Calculated properties

In the lab, Mg2BaSi2O7 (C2/c) shows a volume of 13.19 Å³/atom (diffraction). We ran DFT-r2SCAN on Mg₂BaSi₂O₇ [Pnma] and found that its volume per atom is 13.3 Å³/atom.
We ran DFT-r2SCAN on Al₅Au₃Lu₂ [Cmc2₁] and found that its line resistivity at 8 nm linewidth and 300 K (square cross-section, r2SCAN) is 21.8 micro-ohm cm.
When GaCuPd₂(112) [I4/mmm] is calculated with DFT-PBEsol, the vacuum work function is 4.89 eV.
We ran DFT-r2SCAN on Be₅CdSe₆(102) [P2₁] and found that its surface energy γ is 0.40 J/m².